monoclinic BaPbZr$_{2}$O$_{6}$ in Cm, no. 8 by MACE-MPA-0 (machine-learned potential) -> E$_{f}$ -3.0 eV per atom
rutile-type zirconium dioxide by DFT (r2SCAN) -> calculated E$_{g}$ 4.2 eV [experiment: ZrO2 (phase not stated): band gap 5.8 eV (gate oxide)]
GaSnB2 in R-3m, at 7.5 GPa by DFT (r2SCAN) -> V/N 13 Å³/atom
CsSb in P63/mmc by DFT-PBEsol -> E$_{f}$ 0.6 eV per atom
monoclinic Hf$_{3}$Nb$_{4}$C$_{3}$N$_{4}$ in Cm, no. 8 by DFT-PBEsol -> E$_{f}$ -1.3 eV per atom
trigonal Mo$_{4}$SSe$_{4}$Te$_{3}$ in P3m1, no. 156, +3% biaxial strain in the (0001) plane by r²SCAN+rVV10 (remark: without LO-TO splitting) -> maximum zone-center phonon frequency (no LO-TO splitting) 388 cm-1
orthorhombic Sc$_{2}$AuCdGe$_{2}$ in Pmm2, no. 25 by rSCAN -> electronic DOS in a window of about ±0.2 eV centered on the Fermi energy 0.464 states/eV per atom
monoclinic YInN$_{2}$ in C2/m, no. 12, +1% uniaxial strain along [100] by DFT-PBEsol -> lattice parameter a 17.62 Å, unit cell dimension b 3.375 Å, cell parameter along the c axis 5.790 Å, volumetric mass density 7.089 g/cm3, mean NN distance 2.349 Å, shortest bond length from Y to its first coordination sphere 2.332 Å
Ta2NbN3 in P-6 by MACE-MPA-0 (machine-learned potential) -> minimum optical phonon frequency ω$_{min}$ at the Γ point (imaginary modes negative) 80.82 cm-1
monoclinic Hf$_{2}$TiSnS$_{8}$ in Cm, no. 8, +3% biaxial strain in the (100) plane by MACE-MPA-0+D3(BJ) (machine-learned potential) -> energy relative to the unstrained structure 18.60 meV/atom, mean in-plane stress σ$_{∥}$ (positive = tensile) 4.483 GPa
trigonal CrMoN$_{2}$ in P$\bar{3}$m1, no. 164 by DFT-PBE (remark: doubtful) -> lattice parameter a 2.797 Å, cell parameter along the c axis 5.399 Å, volumetric mass density 7.989 g/cm3, mean NN distance 2.075 Å, shortest bond length from N to its first coordination sphere 2.043 Å, longest N bond length in the first coordination shell 2.168 Å
rhombohedral ordered Ta$_{0.5}$Nb$_{0.5}$C in R$\bar{3}$m, no. 166 by DFT-PBEsol -> volumetric mass density 11.25 g/cm3, mean NN distance 2.219 Å, lattice parameter a 3.143 Å, cell parameter along the c axis 15.41 Å, average of the 6 shortest interatomic distances from the Nb site 2.232 Å
rhombohedral InAlPSb in R3m, no. 160 by MACE-MPA-0 (machine-learned potential) -> V/N 27 Å³/atom
ordered WS$_{1.5}$Se$_{0.5}$, two-dimensional crystal by LDA+SOC -> EA 4.1 eV
orthorhombic Hf$_{2}$WTiO$_{8}$ in Cmm2, no. 35 by PET-OMat-S (machine-learned potential) (remark: without LO-TO splitting) -> maximum zone-center phonon frequency (no LO-TO splitting) 758 cm-1
orthorhombic InGa$_{3}$AlAs$_{5}$ in Imm2, no. 44, Imm2 order with 40% unlike pairs by DFT-PBEsol -> V/N 24 Å³/atom
tetragonal Cs$_{2}$InBiBrCl$_{5}$ in I4mm, no. 107, -2.25% uniaxial strain along [001] by DFT-PBE -> hole effective mass m$_{h}$* harmonically averaged over directions 0.155 m_e, energy relative to the unstrained structure 2.011 meV/atom, uniaxial stress (tension positive) -0.703 GPa
HgTe in F-43m by AM05 -> V/N 36 Å³/atom [experiment: volume 33.50 Å³/atom (diffraction)]
Ta$_{2}$MoS$_{6}$, two-dimensional crystal by DFT-PBEsol -> calculated minimum direct band gap 0.232 eV
hexagonal WSiC$_{2}$ in P6$_{3}$mc, no. 186, +1.5% biaxial strain in the (0001) plane by DFT-PBE -> minimum optical phonon frequency ω$_{min}$ at the Γ point (imaginary modes negative) 52.79 cm-1
orthorhombic AuAg$_{3}$ in Pmmn, no. 59, -1.2% uniaxial strain along [010] by EAM (force field) -> energy relative to the unstrained structure 1.041 meV/atom, uniaxial stress (tension positive) -1.653 GPa
ZnSn2GeO4 in Cm, at 4 GPa by HSEsol -> calculated E$_{g}$ 1.7 eV
T1-phase NaNbO3 in Cmcm by DFT (r2SCAN) -> calculated minimum direct band gap 2.241 eV [experiment: NaNbO3 (Pbcm): smallest direct gap 4.45 eV (295 K, spectroscopic ellipsometry)]
ZnSnO2 in P4mm by PBE+D3(BJ) -> volumetric mass density 5.373 g/cm3, mean NN distance 2.069 Å, lattice parameter a 3.872 Å, cell parameter along the c axis 4.453 Å, average of the 4 shortest interatomic distances from the Zn site 2.017 Å